## Co3NiSi8 [Pmmm, orthorhombic], +3% uniaxial strain along [001], other dimensions held
PBE results
remark: doubtful
E(ε) − E(0): 9.615 meV/atom

## PtS2 [P-3m1]
GFN1-xTB (tight binding) results
remark: without LO-TO splitting
highest Γ-point phonon frequency: 255 cm^-1
lab value: PtS2 (P-3m1): highest zone-centre phonon = 343 cm⁻¹ (film, Raman)

## Nb2O5 [Pmm2, orthorhombic], +1.6% biaxial strain in the (010) plane
PBEsol results
a: 3.869 Å
cell length b: 7.242 Å
unit-cell edge length c: 6.283 Å
density ρ: 5.015 g/cc
mean distance to the closest neighbouring atom: 1.927 Å
shortest O–neighbor distance in the first coordination shell: 1.886 Å
lab value: unstrained Nb2O5 (phase not stated): density = 4.47 g/cm³ (theoretical (fully dense))

## Bi3Mn2Sr2Zn [I4mm, tetragonal]
SevenNet-0 (machine-learned potential) results
remark: without LO-TO splitting
highest Γ-point phonon frequency: 191 cm^-1

## Al3N8Sc5 [R-3m, rhombohedral], at 8 GPa
PBEsol results
remark: doubtful: the gap is so narrow that the bands may be inverted
electron effective mass m*: 0.30 mₑ

## 2H β-GaSe, at 1 GPa
PBE+D3(BJ) results
remark: doubtful
electron effective mass m*: 0.10 mₑ
lab value: GaSe (hexagonal, P63/mmc) at ambient pressure: electron mass = 1.6 m_e (along c)

## MoS2Se2W [P-6m2, hexagonal], +1.5% biaxial strain in the (0001) plane
PBE+D3(BJ) results
mean atomic volume: 19 Å³/atom

## Al8S3Se3Te2 [P3m1, trigonal]
revPBE+D3(BJ) results
electron effective mass m*: 0.65 mₑ

## WS2, sheet, +3% biaxial strain in its plane
PBEsol results
valence band maximum below the vacuum level: 5.6 eV

## AuO7P2Sb [C2, monoclinic]
PBEsol results
mean atomic volume: 13 Å³/atom

## Ba2In2O5 [Ima2]
PBE+D3(BJ) results
calculated energy band gap: 1.0 eV
lab value: optical gap = 2.94 eV (at an unstated temperature, by diffuse reflectance spectroscopy, on a polycrystal)

## Ag [Fm-3m, cubic]
PBE results
mean atomic volume: 18 Å³/atom
lab value: volume = 17.06 Å³/atom (diffraction)

## MnScVZr [Pmmm, orthorhombic], +2.25% shear strain between [100] and [010]
PBE results
remark: not the ground state
calculated energy band gap: 0.0 eV

## Ge2HfO8Zr [P2, monoclinic], +1% biaxial strain in the (100) plane
HSE06@PBE results
calculated energy band gap: 5.4 eV

## NiRu3Si8 [Cmmm, orthorhombic]
PET-OMat-S (machine-learned potential) results
ΔEf: -0.3 eV atom⁻¹

## O4TiV [I-4m2, tetragonal]
PBE results
a: 3.771 Å
unit-cell edge length c: 9.576 Å
density ρ: 3.970 g/cc
mean distance to the closest neighbouring atom: 1.929 Å